{"formula": "K3LiBr4", "sg": "R-3c", "xc": "r²SCAN+rVV10", "elastic shear modulus [GPa]": 9, "elastic modulus (E) [GPa]": 23}
{"formula": "Cs2NaInAs2", "sg": "Ibam, orthorhombic", "case": "temperature: 300", "xc": "r²SCAN+rVV10", "κL along c at 300 K (r2SCAN-BTE) [W m-1 K-1]": 1.91}
{"formula": "CaCuP", "sg": "P6_3/mmc, hexagonal", "xc": "HSE06", "theoretical bandgap [eV]": 0.4, "experiment": "CaCuP (hexagonal, planar Cu-P sheets, P63/mmc): optical gap = 2.5 eV (film, optical transmission and reflection)"}
{"formula": "CrAl4", "sg": "Im-3m, cubic", "xc": "a learned potential, on a structure that the potential relaxed and DFT didn't", "V_MLIP (MLIP-relaxed geometry, not DFT-relaxed) [Å³/atom]": 18.21, "MLFF formation energy E_form of the MLFF-optimised structure without DFT re-optimisation [eV per atom]": 0.005, "MLP-predicted formation energy with respect to competing phases for a structure relaxed by the MLP only, without DFT [meV atom⁻¹]": 136, "experiment": "CrAl4 (ε): formation enthalpy = -0.178 eV/atom"}
{"formula": "SrCaCoN2", "sg": "C2/m, monoclinic", "xc": "r²SCAN", "total magnetic moment per atom [Bohr magnetons per atom]": 0.0}
{"formula": "Li2BC11", "sg": "Pmm2", "case": "spin-orbit: if heavy", "xc": "linear response in r²SCAN", "λe-ph": 0.26}
{"formula": "La4Ni2ZrTiO12", "sg": "P-1, triclinic", "xc": "HSE06, on the structure from r²SCAN+U, of the electrons alone, at long wavelengths", "index of refraction": 2.180, "optical birefringence": 0.054}
{"formula": "Li2BaTb2Sc2Te6", "sg": "R-3m, rhombohedral", "xc": "r²SCAN", "redness minus yellowness (a* − b*)": 31}
{"formula": "TlTe", "sg": "R3m", "xc": "r²SCAN+rVV10", "compression modulus [GPa]": 22}
{"formula": "MgH2", "sg": "Cmce, orthorhombic", "xc": "rev-vdW-DF2", "V/N [Å³/atom]": 12, "experiment": "MgH2 (P42/mnm): volume = 10.27 Å³/atom (diffraction)"}
{"formula": "Pt2Bi3Sb", "sg": "R-3", "xc": "r²SCAN", "formation energy per atom [eV per atom]": -0.3}
{"formula": "BaAgP", "sg": "P6_3/mmc, hexagonal", "case": "temperature: 600, bands: hse06, carriers: holes, doping: 19", "xc": "AMSET without the carriers' screening of phonons (r²SCAN's bands fitted to HSE06's, with spin-orbit coupling)", "μh (AMSET, 600 K) [cm²/(V s)]": 71, "μh (AMSET, 600 K, second-best axis) [cm²/(V s)]": 100, "fraction of hole scattering due to polar phonons in the pure crystal at 600 K [%]": 98, "inverse hole lifetime due to polar phonons in the impurity-free crystal at 600 K [per ps]": 99.3, "μp from AMSET at 600 K and 10¹⁹ holes/cm³ [cm²/(V s)]": 64, "hole conductivity σp from AMSET (10¹⁹ holes/cm³, 600 K) [S/cm]": 103}
{"formula": "Ba4Al6WO16", "sg": "I-4m2", "xc": "r²SCAN", "V/N [Å³/atom]": 17}
{"formula": "Ta5As4", "sg": "I4/m", "xc": "r²SCAN+rVV10", "elastic shear modulus [GPa]": 82, "elastic modulus (E) [GPa]": 206}
{"formula": "Mg8Ti4C2O9N", "sg": "P-3m1", "xc": "r²SCAN", "total magnetic moment per atom [Bohr magnetons per atom]": 0.0}
{"formula": "YTaRu4Sn2", "sg": "P4/mmm, tetragonal", "xc": "HSE06", "theoretical bandgap [eV]": 0.4}